Simulation summary

Crystal; Space group; Case; Theory; Atomic volume [Å^3/atom]; measured
Al3PAsSb; C222_1, #20; at 4.5 GPa; r2SCAN; 22.7; -
AlSb; P6_3/mmc, #194; biaxially strained by +2% in the (0001) plane; HSE06; 23.5; unstrained AlSb (F-43m): volume 28.86 Å³/atom (diffraction)